First-principles data

compound & space group & method & calculated band-gap energy [eV] & lab value \\
\hline
ruthenium monosilicide (RuSi) & F-43m & PBEsol0 & 1.33 & RuSi (P213): band gap 0.31 eV (activated resistivity) \\